DFT results

Formula & Symmetry & Case & Functional & Remark & Result & experiment \\
\hline
InScAl$_2$O$_6$ & No. 14 & - & r2SCAN & doubtful: it includes the strain energy of another functional's geometry & formation energy from the elements -2.91 eV/atom & - \\
rock-salt PbSe & - & - & r2SCAN & - & average volume per atom 29.3 Å3/atom & volume = 28.71 Å³/atom (diffraction) \\
tetragonal PbTiO3 & P4mm & - & PBE & doubtful: it relaxed to a cell whose proportions differ from the given one's by over 8% & calculated band-gap energy 1.96 eV & - \\
TiSiO$_4$ & No. 31 & - & PBE & doubtful: it includes the strain energy of another functional's geometry & formation energy from the elements -2.73 eV/atom & - \\
TiTaAlC & No. 164 & substitutional gallium on the aluminum site (GaAl), 1 in every 8 substituted & PBEsol & - & near-Fermi-level density of states (DOS, window half-width ≈ 0.4 eV) 0.324 states/eV per atom & - \\
W$_3$MoS$_4$Se$_4$ & No. 187 & substitutional phosphorus on the selenium site (PSe) (next to 3 Mo), 1 in every 12 substituted & PBE+D3(BJ) & - & substitutional energy 1.28 eV & - \\
SrHfTe6 & Amm2 & sheet, 1 layer & PBE+D3(BJ) & doubtful & WF 5.02 eV & - \\
Ga$_4$PbSi & No. 160 & - & AM05 & - & near-Fermi-level density of states (DOS, window half-width ≈ 0.4 eV) 0.414 states/eV per atom & - \\
LiC6 & P6/mmm & (10-10) surface, 14.9 Å film & PBEsol & - & surface energy γ 4.12 J/m² & - \\
(001) bronze-phase TiO$_2$ surface & - & d$_{slab}$ = 6.3 Å & PBE & - & ionisation energy 6.88 eV & TiO2 (P42/mnm): ionisation energy = 7.36 eV (single crystal, (001) face, photoelectron spectroscopy) \\
beta-PbO & - & 2D slab, 1L & PBE+D3(BJ) & - & harmonic average of the effective mass of holes over crystal directions 1.526 m0 & - \\
(100) TeSe surface & No. 5 & d$_{slab}$ = 16.7 Å & PBEsol & - & conduction band minimum below the vacuum level 4.97 eV & - \\